Simulation summary

CS2 in P42/mnm, no. 136, external pressure of 2 GPa | LDA+SOC | calculated VBM–CBM gap 2.10 eV
Hg2Mg3S4Se in R3m, no. 160, in the Pb2Mg3S4Se lattice | mBJ | calculated VBM–CBM gap 1.14 eV
TaCu in Pm-3m, no. 221 | vdW-DF3-opt1 | formation energy from the elements 0.18 eV per atom
Ga2Al4AsP5 in P3m1, no. 156 | GAM | bulk modulus B0 79 GPa
Co7Ni in Fm-3m, no. 225 | SevenNet-0 (machine-learned potential) | formation energy from the elements 0.00 eV per atom
KScRu2O6 in P4/mmm, no. 123, external pressure of 3 GPa | r2SCAN meta-GGA | a 3.913 Å | lattice parameter c 7.406 Å | crystallographic density Dx 5.596 g/cm3 | average nearest-neighbor distance ⟨dNN⟩ 2.058 Å | minimum first-shell distance around K 2.767 Å | longest K–X distance (X = first-shell neighbor) 2.949 Å
NbMo3Se6Te2 in P3m1, no. 156, external pressure of 6 GPa | TM | density of states within about 0.4 eV of the Fermi energy 0.296 states/eV per atom
Pt5NiPd4 in P4/mmm, no. 123 | PET-OMat-S (machine-learned potential) (remark: without LO-TO splitting) | highest-frequency Γ mode without LO–TO splitting 234 cm-1
SrAu2GeS2Se2 in P21212, no. 18 | r2SCAN meta-GGA | formation energy from the elements -0.79 eV per atom
Sc3Ni2Cu in P-3m1, no. 164, -2.4% isotropic strain within the (0001) plane | HISS | calculated VBM–CBM gap 0.00 eV
BaCdGeS4 in P21/m, no. 11 | DSH | calculated smallest valence-to-conduction band gap at the same k-point 3.619 eV | median optical transition energy 7.651 eV; vs expt.: BaCdGeS4 (orthorhombic, Fdd2): band gap = 2.58 eV
YGaCl6 in R-3, no. 148 | GGA-PBEsol (remark: without LO-TO splitting) | highest-frequency Γ mode without LO–TO splitting 320 cm-1
CoAg in R-3m, no. 166, +1.6% (0001) biaxial strain, out-of-plane dimension fixed | r2SCAN-L | density of states within about 0.2 eV of the Fermi energy 0.659 states/eV per atom | avg. Fermi velocity vF 4.666 10⁵ m/s | spin polarization around the Fermi energy -57.59 % | largest atomic spin magnetic moment 1.862 μB
C18H10Br2N2O4 in P21/c | HSE06+D3(BJ) | average volume per atom 11.6 Å^3/atom; vs expt.: volume = 11.17 Å³/atom (298 K, diffraction)
La6AgAuO12 in C2/m, no. 12, -1.5% isotropic strain within the (001) plane | GGA-PBEsol | calculated smallest valence-to-conduction band gap at the same k-point 1.292 eV
Ge2ZrF8 in C2/m, no. 12, under uniaxial strain of +1% in the [010] direction | rev-vdW-DF2 | calculated VBM–CBM gap 4.39 eV